First-principles data

Q: What does GGA-PBE give for TlGeI3 (space group Cmcm)?
A: The volume per atom is 38.4 Å^3/atom.

Task: estimate the PET-OMat-S (machine-learned potential) result for GaB₂N₂P (space group Cm).
Answer: volume per atom 13.4 Å^3/atom

Q: What does SevenNet-0+D3(BJ) (machine-learned potential) give for yttrium orthoaluminate (space group Imma)?
A: The compression modulus is 191 GPa.
In the lab, YAlO3 (Pnma) shows a bulk modulus of 192 GPa (isothermal equation of state from diffraction to 8.8 GPa).

Q: What does PET-OMat-S (machine-learned potential) give for niobium arsenide (space group I4₁md) (-1% biaxial strain in the (110) plane)?
A: The volume per atom is 17.6 Å^3/atom.
When unstrained NbAs (I41md) is measured, the volume is 17.39 Å³/atom (diffraction).

Task: estimate the SevenNet-0 (machine-learned potential) result for Nb4CN3 (space group Cmmm) (+1.12% shear strain between [001] and [010]).
Answer: energy difference ΔE with respect to the unstrained lattice 0.207 meV atom⁻¹ and shear stress τ 0.530 GPa

Task: estimate the r²SCAN result for ZnSnSeTe (space group Pm) (-1% biaxial strain in the (001) plane).
Answer: unit-cell parameter a 4.482 Å, lattice parameter b 4.188 Å, c lattice constant 6.493 Å, ρ 5.414 g cm⁻³, mean nearest-neighbour (NN) spacing 2.537 Å and minimum first-shell coordination distance d_min of Zn 2.388 Å

Task: estimate the PET-OMat-S (machine-learned potential) result for the scandium indium nitride Sc₅In₂N₇ (space group C2/m).
Answer: volume per atom 12.0 Å^3/atom

Q: What does WC give for the magnesium cadmium telluride MgCdTe₂ (space group R3m)?
A: The volume per atom is 34.2 Å^3/atom.

Q: What does r²SCAN give for Nb₃AsP₂ (space group Cm) (Cm order with 42% unlike pairs)?
A: The volume per atom is 16.5 Å^3/atom.

Task: estimate the PBE+U result for FePtBO₄ (space group Pnma).
Answer: unit-cell parameter a 7.128 Å, lattice parameter b 6.302 Å and c lattice constant 8.386 Å

Q: What does RPBE give for the tin germanide SnGe₇ (space group P3m1)?
A: The volume per atom is 26.1 Å^3/atom.

Q: What does GGA-PBEsol give for the barium strontium zirconium oxide BaSrZr₂O₆ (space group P4/mmm) (+5.4% shear strain between [100] and [001])?
A: The reciprocal of the direction-averaged inverse hole effective mass is 1.310 mₑ, the energy difference ΔE with respect to the unstrained lattice is 10.35 meV atom⁻¹ and the shear stress τ is 4.274 GPa.

Task: estimate the GGA-PBE result for NbTi₂CN₂ (space group Imm2).
Answer: calculated band gap 0.00 eV

Q: What does SevenNet-0 (machine-learned potential) give for boron antimonide (space group P6₃/mmc) (remark: doubtful: it includes the strain energy of another functional's geometry)?
A: The E_form is 0.94 eV atom⁻¹.

Q: What does revPBE give for hcp Al (space group P63/mmc)?
A: The D(E) averaged from about 0.2 eV below to about 0.2 eV above E_F is 0.420 states/eV per atom, the mean magnitude of the group velocity on the Fermi surface is 14.75 10⁵ m/s, the Voigt–Reuss–Hill shear modulus is 24.06 GPa, the E_Hill is 65.39 GPa, the elastic stiffness c11 is 129.8 GPa and the elastic stiffness c12 is 62.28 GPa.
When Al (fcc, Fm-3m) is measured, the shear modulus is 25 GPa (298 K) and the Young's modulus is 68.9 GPa (298 K).

Task: estimate the MACE-MPA-0+D3(BJ) (machine-learned potential) result for lutetium niobate (space group P4̄m2).
Answer: volume per atom 11.1 Å^3/atom

Task: estimate the MACE-MPA-0 (machine-learned potential) result for Pb₃NP (space group Pm3̄m) (remark: doubtful: the cell is unstable against strain in DFT).
Answer: longitudinal wave velocity of the polycrystalline aggregate 2.701 km s⁻¹, polycrystalline transverse sound velocity 1.246 km s⁻¹ and Debye temperature (elastic) 144.1 K

Task: estimate the GGA-PBE result for the indium aluminum phosphide In₇AlP₈ (space group P4̄2m).
Answer: E_form -0.28 eV atom⁻¹

Q: What does PET-OMat-S (machine-learned potential) give for B4PN3 (space group P-43m)?
A: The volume per atom is 7.4 Å^3/atom.

Task: estimate the rigid-ion Morse (force field) result for LiNbO3-type manganese(II) titanate (-1.5% biaxial strain in the (0001) plane).
Answer: energy difference ΔE with respect to the unstrained lattice 5.687 meV atom⁻¹ and mean in-plane stress (negative in compression) -5.708 GPa

Q: What does revTPSS give for the hafnium niobium titanium oxide HfNbTi₂O₈ (space group Pm)?
A: The magnetic moment per atom is 0.06 Bohr magnetons per atom.

Q: What does GGA-PBE give for the strontium nickel germanide Sr₂NiGe₃ (space group Pnnm)?
A: The volume per atom is 24.4 Å^3/atom.

Task: estimate the MACE-MPA-0 (machine-learned potential) result for the titanium molybdenum silicide TiMoSi₄ (space group F222) (-1% uniaxial strain along [100]).
Answer: volume per atom 13.7 Å^3/atom

Q: What does GFN1-xTB (tight binding) give for B5P3As2 (space group R3m) (-1.5% uniaxial strain along [0001])?
A: The energy difference ΔE with respect to the unstrained lattice is 3.147 meV atom⁻¹ and the applied uniaxial stress (σ > 0 for tension) is -5.460 GPa.